Computed values

crystal  space group  case  functional  result  measured
BeNbSi  P6$_{3}$/mmc, no. 194  -  PBEsol, at 300 K with vibrations  mean atomic volume at room temperature from the PBEsol functional with lattice vibrations 12.85 Å^3/atom  -
K$_{2}$Pb$_{2}$S$_{3}$  I2$_{1}$3, no. 199  -  r2SCAN meta-GGA  volume 32.1 Å^3/atom  -
wolframite-type MoO$_{4}$Zn  -  -  r2SCAN with independent particles and HSE06's gap, where absorption reaches 1 per μm  photon energy at which the absorption coefficient reaches 1 μm⁻¹ 3.64 eV  -
BaCs$_{3}$SbTe  P-6m2, no. 187  -  r2SCAN+rVV10  total magnetic moment per atom 0.00 Bohr magnetons per atom  -
Bi$_{2}$C$_{2}$O$_{10}$S  P-42$_{1}$m, no. 113  -  r2SCAN meta-GGA  mass density 4.57 g/cm^3; energy relative to competing phases 30 meV per atom; cohesion energy 4.83 eV per atom  -
BaSbO3  R-3  gap: HSE06, wavelength: 589, thickness: 500  r2SCAN+rVV10 with independent particles and HSE06's gap, at long wavelengths  n(0) (IPA) 2.36; independent-particle birefringence Δn in the long-wavelength limit 0.015  -
Ba$_{3}$LiN  P6$_{3}$/mmc, no. 194  -  r2SCAN+rVV10  E$_{f}$ -0.40 eV per atom  -
antifluorite Be$_{2}$C  -  -  r2SCAN meta-GGA  total magnetic moment per atom 0.00 Bohr magnetons per atom  -
Ti3Ag3O  P4/mmm  -  DFT (PBEsol)  phonon-limited resistivity along the most conductive direction at room temperature 11.98 uOhm cm; electrical resistivity anisotropy ratio (max/min) 1.84  -
SiNI  Pca21  -  HSE06 hybrid DFT  calculated minimum vertical gap between the valence and conduction bands 3.57 eV  -
PaGe  Fm-3m  -  DFT (PBEsol)  phonon-limited resistivity along the most conductive direction at room temperature 14.67 uOhm cm; electrical resistivity anisotropy ratio (max/min) 1.00; phonon-limited electrical resistivity at 77 K from the Ziman formula 2.57 uOhm cm; phonon-limited (1/ρ)(dρ/dT) at room temperature 0.35 % per K; τ$_{Drude}$(300 K) 29.6 fs; PBEsol plasma energy 3.36 eV  -
Cu$_{2}$HfTe$_{3}$  C2/m, no. 12  -  r2SCAN meta-GGA  volume 25.1 Å^3/atom  volume 24.42 Å³/atom (diffraction)
NaSnBi  P63mc  -  r2SCAN+rVV10  mass density 5.96 g/cm^3; cohesion energy 2.61 eV per atom; D(E$_{F}$) 0.099 per eV per atom  -
SiCH2Br2  Ama2  -  HSE06 hybrid DFT  calculated minimum vertical gap between the valence and conduction bands 5.36 eV  -
CaHg2TiF6  Fm-3m  -  r2SCAN+rVV10  total magnetic moment per atom 0.00 Bohr magnetons per atom  -
Y8C3I9  C2/m  -  r2SCAN+rVV10, from the Fermi surface  directionally averaged Drude plasma energy 1.34 eV  -